When KPb2Cl5 (P21/c) is measured, the shear modulus is 14.3 GPa (G66, approximate) and the Young's modulus is 27 GPa (single crystal, E3, along axis 3, approximate). According to r2SCAN+rVV10, monoclinic KPb2Cl5 (#14) (remark: it relaxed far from the starting structure) has a polycrystalline shear modulus G of 13.5 GPa, an orientation-averaged Young's modulus of 35.1 GPa, an isotropic transverse contraction ratio of 0.299, a second-order elastic constant C11 of 49.8 GPa, a second-order elastic constant C12 of 23.4 GPa and a second-order elastic constant C13 of 23.9 GPa.

According to BEEF-vdW, spinel LiTi2O4 (#227) has a magnetic moment of 0.00 μB/atom.

At the HSE06 level, monoclinic Pb2NbO2(SeO3)2Cl (#4) shows a unit-cell edge length a of 8.871 Å, a lattice parameter b of 5.447 Å, a cell length c of 10.885 Å and an angle between the a and c axes of 113.14 °.

In experiments on ErSi2 (P6/mmm), a = 3.799, c = 4.09 Å (hexagonal, AlB2 type, Si-deficient, also given as ErSi1.7). According to LAK, hexagonal ErSi2 has a unit-cell edge length a of 4.033 Å and a cell length c of 3.960 Å.

According to B3LYP, monoclinic ZnB12O14(OH)10 (#14) has a formation energy from the elements of -2.09 eV/atom.

In experiments on BaPd(IO3)4 (P1), the volume is 16.60 Å³/atom (293 K, diffraction). According to vdW-DF2, BaPd(IO3)4 (P1) has a volume of 18.3 Å³/atom.

In experiments on Ti2GeC (P63/mmc), a = 3.07, c = 12.93 Å (MAX phase). According to BLYP, Ti2GeC MAX phase (P63/mmc) has a unit-cell edge length a of 3.143 Å and a cell length c of 13.095 Å.

According to RPBE, Ba2CuTeO6 (C2/m) (remark: it relaxed far from the starting structure; the highest of several in any direction) has a long-wavelength LO phonon frequency ωLO of 633 cm^-1.

As measured, LaCuOS (P4/nmm) has a band gap of 3.1 eV (ZrCuSiAs type). At the HSE06 level, LaCuOS (P4/nmm) (on the r2SCAN structure) shows a computed min. direct gap of 2.89 eV.

Experimentally, Ru2Si3 (Pbcn) has a volume of 13.45 Å³/atom (diffraction). At the optB86b-vdW level, orthorhombic Ru2Si3 shows a volume of 13.9 Å³/atom.

In the lab, ThS (Fm-3m) shows a volume of 22.80 Å³/atom (diffraction). At the HSEsol level, rock-salt ThS shows a volume of 22.6 Å³/atom.

In experiments on GeO2 (P3121), the formation enthalpy is -132.3 kcal/mol (hexagonal, α-quartz type, 298 K). According to LDA, quartz-type GeO2 has a formation energy from the elements of -1.88 eV/atom.

Experimentally, Cs2ZnSn3Se8 (P212121) has a volume of 32.44 Å³/atom (293 K, diffraction). At the MS2 level, orthorhombic Cs2ZnSn3Se8 (#19) shows a volume of 34.5 Å³/atom.

At the revPBE+D3 level, double perovskite Ba2NiWO6 shows a formation energy from the elements of -2.28 eV/atom.

At the PBEsol level, monoclinic Ba2ZnSi2O7 (#15) shows a unit-cell edge length a of 8.411 Å, a lattice parameter b of 10.668 Å, a cell length c of 8.423 Å and an angle between the a and c axes of 111.26 °.

Experiment gives KZnF3 (Pm-3m) a bulk modulus of 80 GPa (adiabatic). At the r2SCAN, Reuss's bound at 300 K level, perovskite KZnF3 (#221) shows a compression modulus of 79 GPa.